We ran PBEsol on a (101̄0) slab of Cs₃ClBr₂ (P3̄m1) (4.3 Å thick film) and found that its calculated VBM–CBM gap is 3.48 eV.
When a (100) film of Ni3Ge (about 9 Å thick, with Ru for the outermost Ni) is calculated with HISS, the calculated VBM–CBM gap is 0.00 eV.
We ran r2SCAN+SOC on the (110) surface of Ta5W4Ru (P4/mmm) (9.0 Å film) and found that its calculated VBM–CBM gap is 0.00 eV.
When a (112̄0) slab of WTaC₂ (P6̄m2) (7.4 Å thick film) is calculated with HSEsol, the calculated VBM–CBM gap is 0.00 eV.
When a (101̄0) slab of Zn₂Ag₃Sc (P6₃/mmc) (7.7 Å thick film) is calculated with HSE06, the calculated VBM–CBM gap is 0.00 eV.
When the (110) surface of RuCo4Ni (Amm2) (6.4 Å film) is calculated with HSE06, the calculated VBM–CBM gap is 0.00 eV.
We ran HSE06 on Ga₂Y₂Mg (P4/mbm) and found that its calculated VBM–CBM gap is 0.00 eV.
We ran r2SCAN on a (1 0 0) slab of Al₄YMg (Immm) (8.9 Å thick film) and found that its calculated VBM–CBM gap is 0.00 eV.
When CuSr₂ (I4/mmm) is calculated with mBEEF, the calculated VBM–CBM gap is 0.00 eV.
We ran PBEsol on a (1 0 0) slab of Ga₂ZnV (I4̄m2) (9.1 Å thick film) and found that its calculated VBM–CBM gap is 0.00 eV.
We ran r2SCAN on a (111) film of TaRh3 (about 11 Å thick, with Co for the outermost Rh) and found that its calculated VBM–CBM gap is 0.00 eV.
When a two-dimensional structure of Ni₃IrSe₈ (P3̄m1) (3-layer slab) is calculated with HSE06+D3(BJ), the calculated VBM–CBM gap is 0.00 eV.
We ran HISS+SOC on a (1 1 0) slab of KCsSiH₆ (F4̄3m) (8.6 Å thick film) and found that its calculated VBM–CBM gap is 3.53 eV.
When a (0 1 0) slab of ordered TlCl₀.₆Br₀.₄ (C2/m) (6.6 Å thick film) is calculated with vdW-DF2, the calculated VBM–CBM gap is 2.63 eV.
We ran HSE06 on a (1 0 0) slab of Sn₂Ru₂Mg (P4/mbm) (11.2 Å thick film) and found that its calculated VBM–CBM gap is 0.00 eV.
Experiment gives Ga2PAs (alloy, F-43m) a band gap of 2.0 eV (300 K). We ran HISS+SOC on Ga2PAs (P-1) and found that its calculated VBM–CBM gap is 0.00 eV.
When a (1 1 0) slab of Ag₃Pd₅ (Fmmm) (9.1 Å thick film) is calculated with HSE06, the calculated VBM–CBM gap is 0.00 eV.
We ran HSE06 on Pd₂MnO₆ (P3̄1m) and found that its calculated VBM–CBM gap is 2.36 eV.
When RbKAsOF₅ (Imm2) is calculated with PBEsol+D3, the calculated VBM–CBM gap is 3.58 eV.
We ran HSE06 on a (1 0 0) slab of Mg₂SrO₃ (Immm) (5.0 Å thick film) and found that its calculated VBM–CBM gap is 2.73 eV.
We ran HSE06 on a (1 0 0) slab of Pt₃BaAs (Cmcm) (12.7 Å thick film) and found that its calculated VBM–CBM gap is 0.00 eV.
When MoW₆ (C2/m) is calculated with LDA+SOC, the calculated VBM–CBM gap is 0.00 eV.
We ran HSE06 on AgPSe (Pnma) and found that its calculated VBM–CBM gap is 0.00 eV.
We ran HSEsol on a (1 0 0) slab of MnInF₃ (Ama2) (8.1 Å thick film) (remark: not the ground state) and found that its calculated VBM–CBM gap is 3.69 eV.